Calculated properties

At the PET-OMat-S (machine-learned potential) level, 33R-SiC ([11-20] axis strained uniaxially by -1.5%) shows a V/N of 10 A^3/atom. Experimentally, unstrained SiC (P3m1) has a volume of 10.34 Å³/atom (diffraction).

At the PBE+D3 level, the gold aluminum iodide AuAlI4 (space group R-3m) shows a V/N of 33 A^3/atom.

According to PBE, HgMnSTe (space group P4/mmm) (under 1.5 GPa) has a V/N of 23 A^3/atom.

According to PET-OMAD-S (machine-learned potential), SnGeSe2 (space group R-3m) (under biaxial strain of -1% in the (0001) plane) has a V/N of 24 A^3/atom.

At the PBEsol level, the tantalum tungsten nitride TaWN2 (space group Pmm2) shows a V/N of 10 A^3/atom.

At the PBE level, In5GaAlN7 (space group R3m) (+2.4% biaxial strain in the (0001) plane) shows a V/N of 15 A^3/atom.

At the PET-MAD-S 1.6 (machine-learned potential) level, the titanium niobium aluminum carbide Ti3Nb3Al2C4 (space group P3m1) ([11-20] axis strained uniaxially by +2%) shows a V/N of 13 A^3/atom.

According to PBE+U, CoAl2O4 (space group Fd-3m) has a V/N of 10 A^3/atom.

At the PBEsol level, the aluminum tantalum nitride Al3Ta3N8 (space group Pm) shows a V/N of 13 A^3/atom.

According to GFN1-xTB (tight binding), InGaN2 (space group P3m1) (P3m1 order with 38% unlike pairs) has a V/N of 15 A^3/atom.

According to PBEsol, BaSrHfTiO6 (space group Pmm2) has a V/N of 13 A^3/atom.

According to LDA, fluorite-type NiSi2 has a V/N of 13 A^3/atom. Measurements on NiSi2 (Fm-3m) find a volume of 13.17 Å³/atom (diffraction).